First-principles data

Crystal; Space group; System; measured; Theory; Remark; Result
Cu₂TiZrSi₄; P4mm; -; -; DFT-r2SCAN; -; "a-axis lattice constant 3.628 Å; lattice constant c 8.828 Å; crystal density 5.410 g/cc; avg. NN distance rNN 2.505 Å"
Ni2CuAl; Fm-3m; -; -; DFT-r2SCAN; -; "crystal density 7.672 g/cc; avg. NN distance rNN 2.445 Å; a-axis lattice constant 5.646 Å; minimum nearest-neighbour distance for Ni 2.445 Å"
orthorhombic perovskite InLaO₃; -; under uniaxial strain of -0.75% in the [100] direction; -; DFT-r2SCAN; -; "frequency of the lowest Γ-point optical mode (negative values denote imaginary frequencies) 74.70 cm⁻¹; orientationally averaged electronic relative permittivity εr,∞ 4.474; n_avg (long-wavelength limit, mean over directions) 2.115"
MgInAlSe4; I-4; +1.5% biaxial strain in the (110) plane, other dimensions held; -; DD-RSH-CAM; -; calculated energy gap 3.25 eV
Pd6CuAu2Zn3; Cmmm; at 20 GPa; -; LDA (VWN); -; average DOS within approximately ±0.4 eV of the Fermi level 0.275 states/eV per atom
SnSc₂ZnN₄; I4̄; fixed ZnAl₂SnN₄ cell; -; DFT-PBEsol; -; εs 10.9
Ni₂La₂SiP; P6̄m2; -; -; DFT-PBEsol; -; resistivity ρ at 300 K 46.3 μΩ-cm
pyrite-type GeO₂; -; -; GeO2 (P42/mnm): volume 9.26 Å³/atom (diffraction); PET-OMat-S (machine-learned potential); -; V/N 9.0 Å³ per atom
K2HfI6; R-3; -; -; HSE06+D3; -; frequency of the lowest Γ-point optical mode (negative values denote imaginary frequencies) 10.89 cm⁻¹
MgHgTe2; P3m1; -; -; WC; -; incompressibility 42 GPa
H2Pb2SOI2; Cm; -; -; optB86b-vdW; doubtful: the cell and its end members may not have kept one structure; mixing energy relative to HPbOI and HPbSI in the C2/m structure 48.50 meV/atom
GaAsO3; R3m; -; -; r²SCAN+D3(BJ)-ATM; -; V/N 12.3 Å³ per atom
YScAl6; P-6m2; -; -; DFT-PBEsol; -; "frequency of the lowest Γ-point optical mode (negative values denote imaginary frequencies) 141.2 cm⁻¹; ρab (phonon-limited, 300 K) 23.81 μΩ-cm; c-axis ρe-ph at 300 K 16.75 μΩ-cm; electron-phonon coupling strength λ 0.367; electron MFP at 300 K 7.909 nm"
Al₂Cu₂IrPtTi₂; P4̄m2; -; -; SevenNet-0 (machine-learned potential); doubtful: it relaxed to a cell whose proportions differ from the given one's by over 8%; ΔEf -0.72 eV/atom
A15 V₃Si; -; under uniaxial strain of -3% in the [110] direction; -; DFT-HSE06; without LO-TO splitting; ω_max(Γ) 379 cm⁻¹
stannite SnCdCu₂Se₄; I4̄2m; under uniaxial strain of +4.5% in the [001] direction; -; DFT-r2SCAN; -; frequency of the lowest Γ-point optical mode (negative values denote imaginary frequencies) 50.27 cm⁻¹